{"compound": "monoclinic Cr1 Pt4 V1", "space_group": "C2/m, #12", "method": "MACE-MPA-0 (machine-learned potential)", "remark": "not the ground state", "volume [Å³ per atom]": 14.7}
{"compound": "orthorhombic Ag2 Ni1 Sn1(100)", "space_group": "Pmn21, #31", "system": "6.8 Å film", "method": "r2SCAN", "work function [eV]": 4.59}
{"compound": "trigonal Cd6 Se1 Te5(10-10)", "space_group": "P31m, #157", "system": "6.9 Å film", "method": "PBEsol", "remark": "doubtful: it includes the strain energy of another functional's geometry", "surface energy [J/m²]": 0.26}
{"compound": "In2AlSb3", "space_group": "P3m1", "system": "(11-20) surface, 9.1 Å film", "method": "PBEsol", "ionization energy [eV]": 4.71}
{"compound": "tetragonal Ba1 Ca1 O8 W2", "space_group": "I-4, #82", "system": "indium on the calcium site, 1 in 4", "method": "PBEsol", "net spin moment of the cell [μB]": 1, "largest spin moment on one atom [μB]": 0.274}
{"compound": "cubic Na2MoO4", "method": "PET-OMat-S (machine-learned potential)", "volume [Å³ per atom]": 13.9, "observed": "volume = 13.50 Å³/atom (298 K, diffraction)"}
{"compound": "cubic Nb1 Ta1", "space_group": "Pm-3m, #221", "method": "PBEsol", "density of states within about 0.4 eV of the Fermi level [states/eV per atom]": 1.322, "energy of mixing from Nb and Ta in the Im-3m structure [meV/atom]": -3.078, "shear modulus (Hill average) [GPa]": 52.06, "Young's modulus (Hill average) [GPa]": 143.2}
{"compound": "α-Ta(001)", "system": "8.3 Å film", "method": "PBEsol", "surface energy [J/m²]": 2.76, "observed": "Ta (bcc, Im-3m): mean surface energy = 2.8 J/m²"}
{"compound": "orthorhombic Mo1 P2(010)", "space_group": "Cmc21, #36", "system": "5.6 Å film", "method": "PBE", "density of states within about 0.2 eV of the Fermi level [states/eV per atom]": 0.590}
{"compound": "tetragonal Cu2 Zn1", "space_group": "I4/mmm, #139", "system": "neutral oxygen in an interstitial position, 27-atom cell, from the pure elements", "method": "PBEsol", "formation energy [eV]": 0.11}
{"compound": "HfTaC2", "space_group": "R-3m", "system": "neutral Ta vacancy, 32-atom cell", "method": "PBE", "density of states within about 0.4 eV of the Fermi level [states/eV per atom]": 0.231}
{"compound": "orthorhombic F4 Mg1 Sr1(010)", "space_group": "Cmc21, #36", "system": "7.4 Å film", "method": "PBE0@PBE", "ionization energy [eV]": 10.29}